HSE06@PBE gives a sheet of SnBiSbSe4 (remark: doubtful) an ionization potential of 5.47 eV. MACE-MPA-0 (machine-learned potential) gives SrPbZr2O6 (space group I-42m) a lowest optical phonon at the zone centre (negative if imaginary) of -91.69 cm⁻¹. DFT-PBE gives Mn3Co6Zn2Sb (space group P-3m1) a density of 8.753 g/cm³, a mean distance to the nearest neighbour of 2.455 Å, a lattice constant a of 4.098 Å, a lattice constant c of 10.06 Å and a mean distance from the Zn site to its 8 nearest neighbours of 2.501 Å. optB88-vdW predicts that bulk Janus 3R-MoSSe ((0001) in-plane biaxial strain of -3%, no out-of-plane cell relaxation) (remark: without LO-TO splitting) has a highest zone-center phonon of 434 cm-1. In the lab, MoSSe (Janus 2H-type monolayer, P3m1) shows a highest zone-centre phonon of 441 cm⁻¹ (monolayer, 298 K, Raman). SevenNet-l3i5 (machine-learned potential) predicts that ZnZrO3 (space group R3c) has a shear modulus (Hill average) of 58.39 GPa, a Young's modulus (Hill average) of 154.5 GPa, an elastic constant C11 of 248.0 GPa, an elastic constant C12 of 121.2 GPa, an elastic constant C13 of 97.94 GPa and an elastic constant C33 of 193.3 GPa. DFT-PBEsol predicts that In2GaSb3 (space group Imm2) has an elastic Debye temperature of 211.5 K. r2SCAN+rVV10 gives BiVN2Br2 (space group Amm2) a magnetic moment of 0.00 μB/atom. DFT-PBEsol predicts that Na2LaNdO4 (space group I-4m2) (+1% uniaxial strain along [110]) (remark: doubtful: the cells may be in different spin or electronic states, so their differences needn't come from the stated change) has a largest spin moment on one atom of 2.831 μB and an energy relative to the unstrained cell of -34.65 meV/atom. DFT (LDA) predicts that wurtzite AlSb (space group P63mc) (-1.5% biaxial strain in the (0001) plane) has a hole mass (harmonic mean over directions) of 0.233 m_e, an energy relative to the unstrained cell of 5.249 meV/atom and a mean in-plane stress, positive in tension of -2.017 GPa. Experiment gives unstrained AlSb (F-43m) a hole mass of 0.4 m_e (mean value). rVV10 predicts that Ge5C7 (space group P3m1) ((0001) biaxial strain, ε = -1%) has a lattice constant a of 2.950 Å, a lattice constant c of 18.63 Å, a density of 5.290 g/cm³, a mean distance to the nearest neighbour of 1.822 Å, a shortest distance from C to its first shell of neighbours of 1.493 Å and a longest distance from C to its first shell of neighbours of 1.929 Å. DFT-PBE gives La3ScO6 (space group R-3) ((11-20) biaxial strain, ε = -1%) a lattice constant c of 11.39 Å, a density of 5.592 g/cm³, a mean distance to the nearest neighbour of 2.225 Å, a shortest distance from La to its first shell of neighbours of 2.369 Å, a longest distance from La to its first shell of neighbours of 2.511 Å and a strain normal to the (11-20) plane of 0.932 %. DFT-PBEsol gives Ni3Sb (space group P63/mmc) (+1.5% biaxial strain in the (0001) plane) a volume of 12.6 Å³/atom. Experimentally, unstrained Ni3Sb (Pmmn) has a volume of 13.02 Å³/atom (diffraction). DFT-PBEsol gives FeCoB2 (space group Pmn2_1) (uniaxial strain ε = -1.5% along [010]) a density of states within about 0.2 eV of the Fermi level of 0.653 states/eV per atom, a spin polarisation near the Fermi level of -72.87 %, a largest spin moment on one atom of 1.064 μB, an energy relative to the unstrained cell of 1.299 meV/atom and a uniaxial stress, positive in tension of -3.643 GPa. SevenNet-0 (machine-learned potential) gives Na4AuCuP2 (space group C2/m) a bulk modulus of 37 GPa. PET-OMAD-S (machine-learned potential) predicts that YSc2BN4 (space group I4/mmm) has a bulk modulus of 159 GPa. DFT-r2SCAN predicts that Mg3Zn3S5Te (space group P3m1) has a hole mass (harmonic mean over directions) of 0.331 m_e.